DFT results

C10H10Br2O2 (Cc), under 2 GPa pressure
functional: LDA
cell volume per atom: 9.1 A^3/atom
experiment: C10H10Br2O2 (Cc) at ambient pressure: volume 11.84 Å³/atom (295 K, diffraction)

Hf4TlGaN2 (hafnium thallium gallium nitride) (P-6m2)
functional: r²SCAN
cell volume per atom: 16.1 A^3/atom

TaIr2Al5 (I4/mmm)
functional: r²SCAN
cell volume per atom: 14.8 A^3/atom

Fe3PtSb12 (iron platinum antimonide) (R-3)
functional: PBE
cell volume per atom: 24.6 A^3/atom